Simulation summary

Task: estimate the PBE+D3 result for orthorhombic VOCl (Pmmn).
Answer: average volume per atom 15.4 A^3/atom
In the lab, VOCl (Pmmn) shows a volume of 16.44 Å³/atom (diffraction).

Task: estimate the B3LYP result for Mg2Si (Fm-3m).
Answer: average volume per atom 21.5 A^3/atom
In the lab, Mg2Si (Fm-3m) shows a volume of 21.22 Å³/atom (diffraction).

Task: estimate the PBE0 result for orthorhombic LuSi (Cmcm).
Answer: average volume per atom 20.0 A^3/atom

Q: What does OFR2 give for cubic TiRu₂Ge (Fm-3m)?
A: The average volume per atom is 13.6 A^3/atom.